{"compound": "Ba2PtTe", "space_group": "Fm-3m", "method": "r2SCAN meta-GGA", "high-frequency relative permittivity": 11.34}
{"compound": "nickel platinum gallium phosphide (Ni4PtGaP)", "space_group": "P4/mmm", "method": "r2SCAN meta-GGA", "volume per atom [A^3/atom]": 12.1}
{"compound": "Ca-Mg-In compound CaMg3In4", "space_group": "P4/mmm", "system": "wavelength: 633, thickness: 10", "method": "DFT (PBEsol)", "minimum plasma energy over polarizations [eV]": 6.33, "reflectivity at 633 nm [%]": 78, "localized surface plasmon resonance quality factor −ε_1/ε_2 at 633 nm": 1.30, "CIELAB L*": 90, "CIELAB a*": 0.00, "CIELAB b*": 1}
{"compound": "Hg3Ge3Si5O17", "space_group": "P1", "method": "r2SCAN meta-GGA", "calculated VBM–CBM gap [eV]": 2.45}
{"compound": "As4INaO6", "space_group": "P6/mmm", "method": "HSE06 hybrid DFT", "calculated smallest valence-to-conduction band separation at the same k-point [eV]": 4.16}
{"compound": "radium strontium hafnium oxide (RaSrHf2O6)", "space_group": "Cmcm", "method": "r2SCAN meta-GGA", "calculated VBM–CBM gap [eV]": 4.35}
{"compound": "Ag3HS2", "space_group": "R-3m", "method": "G₀W₀@r²SCAN", "smallest direct quasiparticle gap from G0W0 on top of r2SCAN [eV]": 2.88, "G₀W₀/r²SCAN gap difference E_g(direct) − E_g(fundamental) [eV]": 0.21}
{"compound": "thallium copper manganese sulfide (TlCuMnS2)", "space_group": "I-4m2", "method": "r2SCAN meta-GGA", "hole effective mass in the heaviest direction [m₀]": 11.99, "VB1–VB2 splitting at the VBM [eV]": 0.03, "smallest splitting between the lowest and next conduction bands near the conduction band minimum [eV]": 0.19, "minimum splitting between the top two valence bands near the VBM [eV]": 0.00, "splitting between the spin-up and spin-down conduction band minima [eV]": 0.00, "magnitude of the exchange splitting of the valence band edge [eV]": 0.00}
{"compound": "zirconium vanadium hydride (ZrV2H3)", "space_group": "R-3m", "method": "r2SCAN meta-GGA", "volume per atom [A^3/atom]": 9.5}
{"compound": "Ca2Cu2I", "space_group": "P-6m2", "method": "DFT (PBEsol)", "phonon-limited resistivity along the most conductive direction at 300 K [micro-ohm cm]": 11.82, "ratio of the resistivity along the least conductive direction to that along the most conductive": 74.60, "phonon-limited electrical resistivity at 77 K from the Ziman formula [micro-ohm cm]": 3.31, "phonon-limited temperature coefficient of resistivity α (300 K) [% per K]": 0.35, "electron mean free time in the Drude model at 300 K [fs]": 17.5, "PBEsol plasma energy [eV]": 3.99}
{"compound": "CsLaO2", "space_group": "P63/mmc", "method": "PBEsol, harmonic", "lowest non-acoustic phonon frequency at Γ using the PBEsol functional (negative values denote imaginary modes) [cm⁻¹]": 33, "PBEsol maximum zone-center phonon frequency without the nonanalytic term [cm⁻¹]": 422, "PBEsol frequency of the softest cell-doubling mode (negative values denote imaginary modes) [cm⁻¹]": 19, "GGA-PBEsol frequency of the leading phonon instability (negative, 0 if absent) [cm⁻¹]": 0, "maximum phonon frequency (PBEsol) [cm⁻¹]": 453, "⟨ω_ph⟩ from PBEsol [cm⁻¹]": 191}
{"compound": "aluminum vanadium oxide (AlVO4)", "space_group": "Fd-3m", "method": "r2SCAN meta-GGA", "formation enthalpy [eV/atom]": -2.69}
{"compound": "lithium beryllium zinc arsenide (Li2BeZnAs2)", "space_group": "P-4m2", "method": "r2SCAN meta-GGA", "magnetization M [μB/atom]": 0.00}
{"compound": "TeI2Br", "space_group": "C2/m", "method": "optB86b-vdW", "calculated smallest valence-to-conduction band separation at the same k-point [eV]": 0.54}
{"compound": "Mg-Rh-Sn compound MgRhSn", "space_group": "F-43m", "method": "a learned potential, Reuss's bound at 300 K, on a structure that the potential relaxed and DFT didn't", "Reuss bulk modulus at 300 K from a machine-learning interatomic potential [GPa]": 97.1}
{"compound": "scandium zirconium oxide (Sc2ZrO5)", "space_group": "P-1", "method": "r2SCAN meta-GGA", "volume per atom [A^3/atom]": 11.7}
{"compound": "ordered RuGa0.5Al1.5", "space_group": "P4mm", "method": "r²SCAN+rVV10", "formation enthalpy [eV/atom]": -0.65}
{"compound": "MgGaO(BO3)", "space_group": "Pnma", "method": "r2SCAN meta-GGA", "magnetization M [μB/atom]": 0.00}
{"compound": "Cl12Cs4Ge3Mg", "space_group": "R3m", "method": "r²SCAN+rVV10, for one domain at 0 K", "absolute c-axis piezoelectric strain coefficient d_33 [pC/N]": 26.2}
{"compound": "IOSb", "space_group": "Pnma", "method": "r²SCAN+D4", "volume per atom [A^3/atom]": 28.0}
{"compound": "cesium oxide (CsO3)", "space_group": "C2/m", "method": "r2SCAN meta-GGA", "formation enthalpy [eV/atom]": -0.58}
{"compound": "BaMnGe", "space_group": "P4/nmm", "method": "r2SCAN meta-GGA", "formation enthalpy [eV/atom]": -0.54}
{"compound": "mercury niobium fluoride (Hg2NbF6)", "space_group": "C2/m", "system": "nonmagnetic calculation", "method": "vdW-DF3-opt2", "volume per atom [A^3/atom]": 17.1}
{"compound": "ClI", "space_group": "Cmcm", "method": "rev-vdW-DF2", "volume per atom [A^3/atom]": 33.8, "experiment": "ClI (P21/c): volume = 35.72 Å³/atom (diffraction)"}
{"compound": "BrCrS", "space_group": "Pmmn", "system": "start: r²SCAN", "method": "spin-polarised G₀W₀@r²SCAN", "energy of the lowest unoccupied d state above the CBM (G0W0 from r2SCAN) [eV]": 0.00}
{"compound": "magnesium zinc fluoride (Mg2ZnF6)", "space_group": "P321", "method": "HSE06 hybrid DFT", "calculated VBM–CBM gap [eV]": 8.05}
{"compound": "LaTh2", "space_group": "P-3m1", "method": "r2SCAN meta-GGA", "volume per atom [A^3/atom]": 33.1}
{"compound": "LiLuF4", "space_group": "I41/a", "system": "temperature: 300", "method": "r2SCAN meta-GGA", "κ_L along the highest-κ direction at 300 K (r2SCAN, BTE) [W/m·K]": 6.17, "average LTC at 300 K excluding isotope scattering, from r2SCAN Boltzmann transport calculations [W/m·K]": 5.33, "4ph scattering rate Γ_4ph normalised by the total rate for heat-carrying modes at 300 K (BTE with r2SCAN force constants) [%]": 6, "phonon MFP at 50% of cumulative κ_L at 300 K from the Boltzmann transport equation with r2SCAN [nm]": 41.2}
{"compound": "Li2ZnTiO4", "space_group": "I-4", "method": "r2SCAN meta-GGA", "mass per unit volume [g/cm^3]": 3.55, "energy relative to the most stable decomposition products [meV per atom]": 38}
{"compound": "clinocervantite (O2Sb)", "method": "HSE06 hybrid DFT", "calculated smallest valence-to-conduction band separation at the same k-point [eV]": 3.66, "experiment": "O2Sb (Pna21): band gap = 3.26 eV (powder, UV-vis absorption at room temperature)"}
{"compound": "Mn3GaN", "space_group": "Pm-3m", "method": "r2SCAN meta-GGA", "maximum local magnetic moment [μ_B]": 3.16, "magnetization [T]": 0.64, "magnitude of the spin polarisation P at the Fermi energy [%]": 13, "E(lowest non-FM order) − E(FM) [meV per magnetic atom]": -108, "experiment": "ordered moment = 2.34 μB (cubic, for Mn, 4.2 K)"}
{"compound": "Ba-Pd-Pt compound Ba6PdPt", "space_group": "R-3", "method": "r2SCAN meta-GGA", "formation enthalpy [eV/atom]": -0.44}